According to HSE06+D3(BJ), N [Immm] (P = 1.5 GPa) has a computed Eg of 8.86 eV. Experiment gives N2 (Pa-3) an optical gap of 8.5 eV (film, 6 K, VUV absorption).
At the HSE06 level, Ba2SrPbPt2O6 [Cm] (-0.8% biaxial strain in the (010) plane) shows a computed Eg of 1.80 eV.
According to HSE06, SnSSe [I4₁md] (+0.5% [110] uniaxial strain) has a computed Eg of 1.42 eV. In experiments on SnSSe (alloy, P-3m1), the band gap is 1.59 eV (nanostructure, diffuse reflectance).
According to GAM, RbCd2BO3BrCl [R3] has a computed Eg of 2.46 eV.
According to r²SCAN, Hf2ZrVN4 [Pmmm] has a computed Eg of 0.00 eV.
According to HSE06, Ba₃Sr₃P₃I₂Cl [Cm] has a computed Eg of 2.17 eV.
At the r2SCAN50+SOC level, MgLu₂SiO₆ [R3̄] shows a computed Eg of 10.51 eV.
According to PBE0-1/3+SOC, Ba₂CaCl₆ [P6̄2m] (in the unit cell of Ba₂SrCl₆) has a computed Eg of 6.97 eV.
At the r2SCAN0 level, InGa3P4 [P3m1] (-3.6% biaxial strain in the (10-10) plane, other dimensions held) shows a computed Eg of 2.30 eV.
At the r²SCAN level, B20 PdAl (+2% isotropic strain within the (001) plane) shows a computed Eg of 0.00 eV.
At the HSE06 level, Zn5S4Te [P3m1] shows a computed Eg of 1.11 eV.
According to HSE06, Sc₆GaN₇ [I4/mmm] (in the unit cell of Sc₆InN₇) has a computed Eg of 1.12 eV.
According to HSE06, LaTlSe₂ [R3̄m] has a computed Eg of 2.23 eV.
According to PBEsol, wurtzite CdSe (-1% isotropic strain within the (101̄0) plane) has a computed Eg of 0.53 eV. In the lab, unstrained CdSe (P63mc) shows a band gap of 1.75 eV (298 K).
According to B3LYP, SrMg₂P₂O₈ [R3̄] has a computed Eg of 7.81 eV.
At the HSE03 level, HfNbW₂C₄ [Cmmm] shows a computed Eg of 0.00 eV.